{"compound": "monoclinic Sr4PBr5", "space_group": "C2/m, No. 12", "method": "PBEsol", "volume [Å³/atom]": 34.7}
{"compound": "InBiSb2S3Te3", "space_group": "Cm", "system": "Cm order with 67% unlike pairs", "method": "r2SCAN+D3(BJ)", "volume [Å³/atom]": 28.9}
{"compound": "hexagonal perovskite NiBaO3", "system": "+2% (11-20) biaxial strain", "method": "PBEsol", "volume [Å³/atom]": 13.3, "expt.": "unstrained NiBaO3 (P63/mmc): volume = 13.20 Å³/atom (diffraction)"}
{"compound": "quaternary Heusler GaCoFeMn", "space_group": "F-43m, No. 216", "system": "+1.5% (001) biaxial strain", "method": "r²SCAN", "volume [Å³/atom]": 12.0}
{"compound": "Sb2Te3", "space_group": "P21/m", "method": "r2SCAN+D3(BJ)", "volume [Å³/atom]": 34.7, "expt.": "Sb2Te3 (R-3m): volume = 31.24 Å³/atom (diffraction)"}
{"compound": "monoclinic Cu2GeS3", "space_group": "Cm, No. 8", "system": "Imm2-ordered", "method": "LDA", "volume [Å³/atom]": 17.5}
{"compound": "rhombohedral palladium platinum antimonide PdPt2Sb2", "space_group": "R-3m, No. 166", "system": "+1% axial strain in the [11-20] direction", "method": "PBEsol", "volume [Å³/atom]": 19.5}
{"compound": "monoclinic C4H3N3", "space_group": "Pc, No. 7", "system": "+4.5% axial strain in the [001] direction", "method": "HSE06+D3", "volume [Å³/atom]": 11.0, "expt.": "unstrained C4H3N3 (Pc): volume = 10.74 Å³/atom (158 K, diffraction)"}